Computed values

| Crystal | Space group | System | Functional | Result | measured |
|---|---|---|---|---|---|
| InGa2AlP4 | No. 156 | - | GW (G0W0@HSE06) | calculated minimum direct energy gap 2.212 eV | - |
| Cd2Al2S2Se3 | No. 164 | - | HSE06+D3 | calculated minimum direct energy gap 1.616 eV | - |
| Cs2NaIrF6 | Fm-3m | - | HSE06 | calculated minimum direct energy gap 4.429 eV | - |
| In2BP3 | I-4m2 | +3% uniaxial strain along [001] | PBE0 | calculated minimum direct energy gap 1.760 eV | - |
| LiGaSbH | No. 156 | - | vdW-DF2 | calculated minimum direct energy gap 0.610 eV | - |
| Rb2Li2ThO4 | C2/m | +0.75% biaxial strain in the (010) plane | r2SCAN+D3(BJ)-ATM | calculated minimum direct energy gap 4.407 eV | - |
| chalcopyrite LiInS2 | I-42d | - | HSE06 | calculated minimum direct energy gap 3.296 eV; directional harmonic mean hole mass ⟨1/m_h*⟩⁻¹ 0.723 mₑ | LiInS2 (Pna21): band gap = 3.56 eV (295 K, optical transmittance) |
| KLaSn2O6 | C2/m | on the lattice of KLaTi2O6 | HSE06 | calculated minimum direct energy gap 4.791 eV | - |
| In2AlAs3 | No. 20 | - | HSE12 | calculated minimum direct energy gap 1.393 eV | - |
| rhombohedral perovskite potassium niobate | - | -1.5% strain applied along the [1-100] axis | HSE06 | calculated minimum direct energy gap 4.403 eV | - |
| SrCaGe2Se4 | P2/m | +2.4% biaxial strain in the (001) plane, other dimensions held | HSE06 | calculated minimum direct energy gap 1.942 eV | - |
| AlBNP | No. 26 | - | PBE0 | calculated minimum direct energy gap 2.646 eV | - |